{"compound": "antiperovskite Mn4N", "system": "at 6 GPa", "method": "HSE03", "magnetization M [μB per atom]": 3.05, "lab value": "Mn4N (Pm-3m) at ambient pressure: saturation moment per atom 0.22 μB"}
{"compound": "FePt2Mn", "space_group": "C2/m", "method": "GGA-PBEsol", "magnetization M [μB per atom]": 1.73}
{"compound": "tetragonal Mn2La2O3Te2", "space_group": "#139", "system": "-2.4% biaxial strain in the (100) plane, other dimensions held", "method": "r²SCAN", "magnetization M [μB per atom]": 0.00}
{"compound": "Ti2Co", "space_group": "I4/mmm", "method": "OFR2", "magnetization M [μB per atom]": 0.14}
{"compound": "orthorhombic Ir2Mn", "space_group": "#65", "system": "+2.4% uniaxial strain along [010]", "method": "LDA (VWN)", "magnetization M [μB per atom]": 0.79}
{"compound": "YTiAg4", "space_group": "Cmmm", "system": "on the lattice of YScAg4", "method": "HSE12s", "remark": "doubtful: the cells may be in different spin or electronic states, so their differences needn't come from the stated change", "magnetization M [μB per atom]": 0.30}
{"compound": "orthorhombic SnMn2S4", "space_group": "#65", "system": "+0.75% shear strain between [010] and [100]", "method": "DFT-LDA", "magnetization M [μB per atom]": 0.00}
{"compound": "tetragonal Sn3Mn4Mg4Ge", "space_group": "#107", "method": "GGA-PBEsol", "magnetization M [μB per atom]": 0.72}
{"compound": "Heusler SnNi2V", "space_group": "#225", "method": "HSE", "magnetization M [μB per atom]": 0.60}
{"compound": "hexagonal MnSi2", "space_group": "#181", "method": "PBEsol+SOC", "magnetization M [μB per atom]": 0.33}
{"compound": "monoclinic MnCd2I5Cl", "space_group": "#8", "method": "DFT-LDA", "magnetization M [μB per atom]": 0.56}
{"compound": "Mg6NbV2Pb3", "space_group": "C2/m", "method": "GGA-PBEsol", "magnetization M [μB per atom]": 0.38}
{"compound": "monoclinic OsHBr6", "space_group": "#12", "method": "mBEEF", "magnetization M [μB per atom]": 0.00}
{"compound": "cubic AlCr3", "space_group": "#225", "method": "GGA-PBEsol", "remark": "doubtful", "magnetization M [μB per atom]": 0.70}
{"compound": "orthorhombic Co4Y2SiGeAs2", "space_group": "#38", "method": "PBEsol+SOC", "magnetization M [μB per atom]": 0.24}
{"compound": "Fe2Co3Ni", "space_group": "C2/m", "method": "WC", "magnetization M [μB per atom]": 1.77}
{"compound": "tetragonal AlMnRh2", "space_group": "#123", "method": "v2-sregTM", "magnetization M [μB per atom]": 1.02}
{"compound": "orthorhombic Mn5Si", "space_group": "#65", "method": "GGA-PBEsol", "magnetization M [μB per atom]": 0.51}
{"compound": "AlMn2B2 MAB phase", "system": "+3% biaxial strain in the (001) plane", "method": "DFT-LDA", "magnetization M [μB per atom]": 0.18}
{"compound": "rhombohedral CrCu2Br6", "space_group": "#148", "system": "on the lattice of Cu2MoBr6", "method": "rVV10", "magnetization M [μB per atom]": 0.23}
{"compound": "TiAu2", "space_group": "I4/mmm", "system": "+1.2% biaxial strain in the (100) plane", "method": "GGA-PBEsol", "magnetization M [μB per atom]": 0.11}
{"compound": "rhombohedral Fe3VZr2", "space_group": "#166", "system": "at 8 GPa", "method": "optB88-vdW+SOC", "magnetization M [μB per atom]": 0.39}
{"compound": "monoclinic SnVSSe3", "space_group": "#8", "method": "optB86b-vdW", "magnetization M [μB per atom]": 0.17}
{"compound": "rhombohedral MnFe3Ta2", "space_group": "#166", "method": "r²SCAN+rVV10", "magnetization M [μB per atom]": 1.24}